| Compound | Space group | Case | Theory | Remark | Result | measured |
|---|---|---|---|---|---|---|
| WHfCN | P4/mmm, no. 123 | - | PBEsol | - | mean atomic volume 10.9 A^3/atom | - |
| Pb4SSe2Te | Pmmm, no. 47 | - | LDA | - | bulk modulus B 58 GPa | - |
| ZrMoH | Amm2 | - | PBEsol | - | D(E) averaged from about 0.2 eV below to about 0.2 eV above EF 0.601 states/eV per atom; average vF 5.079 10⁵ m/s | - |
| AlB2N3 | P3m1, no. 156 | - | vdW-DF-cx | doubtful: the gap is so narrow that the bands may be crossed or inverted | calculated minimum direct band gap 0.271 eV | - |
| ordered CdSe0.5Te0.5 | P-4m2, no. 115 | - | PBE | - | shear modulus (VRH average) 13.75 GPa; E_VRH 36.91 GPa; elastic tensor component C11 61.76 GPa; elastic tensor component C12 22.47 GPa; elastic tensor component C13 33.17 GPa | - |
| wüstite (FeO) | - | - | PBEsol | - | elastic tensor component C12 157.8 GPa; elastic tensor component C44 33.76 GPa; maximum local spin moment 3.604 μ_B | C12 121 GPa (rock salt, 298 K, nonstoichiometric Fe(1-x)O), C44 46 GPa (wüstite, single crystal), ordered moment 4.03 μB (for Fe, for the composition Fe₀.₉₉O, at 8 K, by neutron diffraction, on a powder) |
| CoZr2O5 | Cmcm, no. 63 | - | PBE+U | - | maximum local spin moment 2.730 μ_B | - |
| La2CdSnO6 | P21/c, no. 14 | under +1.2% shear between [100] and [010] | PBEsol | - | electron effective mass 0.60 m0 | - |
| ScInGa2O6 | R3, no. 146 | +1% equibiaxial strain in (0001) | PBE | - | unit-cell edge length a 5.332 angstrom; unit-cell parameter c 13.90 angstrom; mass per unit volume 5.752 g/cm³; average nearest-neighbour interatomic distance 2.000 angstrom; minimum first-shell coordination distance d_min of Ga 1.967 angstrom; maximum first-shell Ga–neighbour separation r_max 2.167 angstrom | - |
| Sn4S2SeTe | - | two-dimensional (2D) nanosheet | SCAN | doubtful: it relaxed to a cell whose proportions differ from the given one's by over 8% | CBM depth below vacuum 3.32 eV | - |
| Ga2BAs3 | Imm2, no. 44 | -3% equibiaxial strain in (010) | MACE-MPA-0 (machine-learned potential) | - | total energy per atom referenced to zero strain 15.97 meV atom⁻¹; mean in-plane stress σ∥ (positive = tensile) -4.286 GPa | - |
| PbSb2O6 | R-3m, no. 166 | - | PBEsol | - | electron effective mass 2.52 m0 | - |